First-principles data

Task: estimate the DFT-PBEsol result for monoclinic Al₅As₆In in Cm.
Answer: lattice constant a 15.07 Å, unit cell dimension b 4.056 Å and cell length c 9.676 Å

Q: What does DFT-PBEsol give for sulvanite-type Cu₃S₄Ta in P4̄3m?
A: The lattice constant a is 5.436 Å, the ρ is 5.166 g/cc, the nearest-neighbor distance averaged over all atoms is 2.317 Å and the mean nearest-neighbour (NN) distance of sulfur for a coordination number of 4 is 2.330 Å.
Measurements on it find a = 5.514 Å (powder).

Task: estimate the PBE+D3(BJ) result for trigonal Ga₃InSSe₃ in P3m1.
Answer: lattice constant a 3.795 Å and cell length c 15.92 Å

Task: estimate the DFT-PBE result for the Ag_Cu defect in fcc Cu (6.25% Ag substitution).
Answer: lattice constant a 3.680 Å, mean distance between the dopant and its 12 nearest neighbours 2.647 Å and change in average atomic volume 3.022 %